Simulation summary

Formula & Symmetry & Case & experiment & Theory & Remark & Result \\
\hline
SnGeO4 & Pnc2 & - & - & DFT-PBE & doubtful & static dielectric constant ε0 17 \\
zinc-blende SiGe & - & - & - & Tersoff (force field) & - & energy per atom referenced to the P3m1 structure 0.43 meV per atom \\
MoVN2 & P4/mmm & at 5 GPa & - & DFT-PBEsol & - & Fermi velocity averaged over the Fermi surface 4.493 10⁵ m/s \\
Mg2ZnO3 & P-3m1 & +2% biaxial strain in the (0001) plane & - & BLYP & - & average electron effective mass 0.32 mₑ \\
TaMo & I41/amd & - & - & DFT-PBEsol & - & mean atomic volume 16 Å3/atom \\
InGaAl₃N₅ & No. 160 & +2% biaxial strain in the (0001) plane, other dimensions held & - & DFT-PBE & - & hole conductivity effective mass (directional harmonic mean) 0.658 mₑ; ΔE vs. the undeformed cell 11.63 meV per atom; direction-averaged in-plane stress σip (positive for tension) 7.680 GPa \\
La₂YAlO₆ & No. 156 & - & - & DFT-PBEsol & - & formation energy from the elements -3.2 eV atom⁻¹ \\
In₂CdF₄ & No. 139 & on the lattice of In2FeF4 & - & DFT-HSE06 & - & calculated band gap Eg 3.0 eV \\
Sr₂CaMoO₆ & No. 87 & - & Sr2CaMoO6 (P21/c): optical gap = 2.7 eV (at room temperature, from the onset of optical absorption) & DFT-PBEsol & - & calculated minimum direct band gap 2.407 eV \\
LiNbSe₃ & No. 15 & - & - & PET-MAD-S 1.6 (machine-learned potential) & - & frequency of the highest optical mode at Γ in the computed cell 314.3 cm^-1; energy relative to the C2/m ordering 47.66 meV per atom \\
HgZnSe₂ & No. 156 & at 1 GPa & - & DFT-PBE & - & lowest optical phonon frequency at Γ (imaginary shown as negative) 29.41 cm^-1 \\
K₂Se₃ & No. 36 & - & - & HSE06@PBE & - & calculated band gap Eg 1.3 eV \\
Pb₂SrIrO₆ & No. 225 & - & - & DFT-PBEsol & doubtful & density of states N(E) averaged over approximately EF ± 0.2 eV 0.590 states/eV per atom \\
A15 Cr₃Si & - & - & volume = 11.81 Å³/atom (diffraction) & DFT (LDA) & - & mean atomic volume 11 Å3/atom \\
SrHfSb₂S₂ & No. 99 & - & - & DFT-PBEsol & - & lowest optical phonon frequency at Γ (imaginary shown as negative) -97.69 cm^-1 \\
CaLa₂HfO₆ & No. 14 & - & - & DFT (LDA) & - & mean atomic volume 14 Å3/atom \\